Simulation summary

Compound; Symmetry; Case; Functional; Remark; Top optical phonon [cm-1]; experiment
AlCuTe₂; P3m1; -1% (0001) biaxial strain; GGA-PBEsol; without LO-TO splitting; 352; -
Cu₃Co; P6̄m2; -; MACE-MPA-0 (machine-learned potential); without LO-TO splitting; 238; -
ordered Ba₀.₅Sr₀.₅TiO₃; Fm3̄m; -; PET-OMAD-S+D3(BJ) (machine-learned potential); without LO-TO splitting; 800; -
PtH4; I41md; -; GGA-PBEsol; without LO-TO splitting; 2288; -
VZrN₂; P4/mmm; -; MACE-MPA-0 (machine-learned potential); without LO-TO splitting; 481; -
AlVScAs; Pm; -; PET-OMat-S (machine-learned potential); without LO-TO splitting; 387; -
IrSi; P2₁3; -; SevenNet-0 (machine-learned potential); without LO-TO splitting; 281; -
TiNbGe2; R-3m; -; GGA-PBEsol; without LO-TO splitting; 295; -
ZrHf₂S₆; P3̄m1; -; PBE+D3(BJ); without LO-TO splitting; 347; -
TlLiF₄; R3̄m; -; SevenNet-0 (machine-learned potential); without LO-TO splitting; 437; -
Al₄Sr; I4/mmm; +0.8% (100) biaxial strain; GGA-PBEsol; without LO-TO splitting; 363; -
TiB₂; P6/mmm; cell parameters taken from HfB₂; GGA-PBEsol; without LO-TO splitting; 770; -
VSc; R3̄m; -; MACE-MPA-0 (machine-learned potential); without LO-TO splitting; 148; -
Be; P6₃/mmc; -0.8% (0001) biaxial strain; PET-MAD-S 1.6 (machine-learned potential); without LO-TO splitting; 661; -
alpha-SnO; -; +2% biaxial strain in (001), no Poisson relaxation; rVV10; without LO-TO splitting; 394; -
WZ AlAs; -; cell parameters taken from GaAs; PBE+D3; without LO-TO splitting; 352; unstrained AlAs (zinc blende, F-43m): highest zone-centre phonon 363 cm⁻¹ (Raman)